At the MS0 level, Zn substituting for Si in sillimanite (Al2SiO5) [Pnma] (1 in 4) shows a calculated largest gap near EF of 4.416 eV and a calculated energy separation between the highest filled and lowest empty states of 0.061 eV. In the lab, undoped Al2SiO5 (Pnma) shows a band gap of 9.1 eV (single crystal, XPS valence edge plus core-level electron energy loss onset).
According to HSE03, the (111) surface plane of Ba2Sr6Au intermetallic [Fm-3m] (thickness t = 14.1 Å) (remark: doubtful) has a N(E) within ~0.2 eV of EF of 1.144 states/eV per atom.
According to HSE06+D3, a freestanding sheet of ZrBrCl [P2_1/m] (1 layer thick) has a mean nearest-neighbour distance of 2.654 Å, a thickness t measured between outermost atomic centres of 3.781 Å, a cell length a of 3.381 Å and a cell length b of 6.347 Å.
At the GGA-PBEsol level, MnCuZn6 intermetallic [P4/mmm] shows a N(E) within ~0.4 eV of EF of 0.379 states/eV per atom, a near-EF spin polarization of -27.07 % and a maximum atom-resolved spin moment of 2.994 μ_B.
According to GGA-PBEsol, FeCo3Ga2 intermetallic [P-3m1] has a N(E) within ~0.4 eV of EF of 0.534 states/eV per atom, a near-EF spin polarization of -1.36 %, a GH of 88.66 GPa, a Young's modulus (Voigt–Reuss–Hill average) of 233.2 GPa, a single-crystal elastic constant C11 of 367.4 GPa and a single-crystal elastic constant C12 of 148.3 GPa.
At the MS-PBEl level, Y2Ni4GeAs3 [P-4m2] (remark: doubtful: it includes the strain energy of another functional's geometry) shows a formation energy from the elements of -0.85 eV atom⁻¹.
According to HSE06+D3, a sheet of Sb2S3 [P21/c] (1 layer) has a mean nearest-neighbour distance of 2.441 Å, a thickness t measured between outermost atomic centres of 2.612 Å, a cell length a of 4.647 Å and a cell length b of 11.87 Å.
According to GGA-PBEsol, VCr7C4O4 [Cm] (remark: doubtful) has an avg. distance from V to its 6 NNs of 2.083 Å.
According to GGA-PBEsol, a thin film exposing the (10-11) face of sodium lithium lead antimonide (Na2Li2PbSb2) (approximately 8 Å thick, indexed in the ordered unit cell, with Cu on the outermost Li sites) has a mean nearest-neighbour distance of 2.726 Å, a thickness t measured between outermost atomic centres of 6.266 Å and a dNN between a substituted site and the rest of the film of 2.482 Å.
At the HSE06+D3 level, a freestanding sheet of Hf2SnS4Se2 [Cm] (2-layer-thick film) shows a calculated Eg (direct) of 2.066 eV.
According to r²SCAN, a thin film exposing the (0001) face of nickel selenide (NiSe) (t ≈ 8 Å, outermost Se atoms replaced with S) has a calculated band-gap energy of 0.00 eV.
According to HSE, the (100) surface plane of lanthanum zinc rhodium germanide (LaZnRhGe2) [I-4m2] (thickness t = 8.3 Å) has a N(E) within ~0.2 eV of EF of 0.419 states/eV per atom.
According to HSE, the (110) surface plane of Ge2SnTe4 [C2/m] (thickness t = 11.6 Å) (remark: doubtful: it includes the strain energy of another functional's geometry) has a surface energy of 0.10 J/m2.
At the r²SCAN level, a neutral As vacancy (site 3 of 5) in Ga5AlPAs5 [Cm] (36-atom cell) shows a calculated largest gap near EF of 0.680 eV and a calculated energy separation between the highest filled and lowest empty states of 0.000 eV.
According to GGA-PBEsol, CoMg4 intermetallic [Pm-3m] has a cell volume per atom of 21.8 Å3/atom.
According to GGA-PBEsol, rhenium on the tin site in Cu2ZnSnS4 (CZTS) [No. 121] (substitution level 1/5) has a net magnetic moment of the simulation cell (spin only) of 1.074 μ_B and a maximum atom-resolved spin moment of 0.472 μ_B.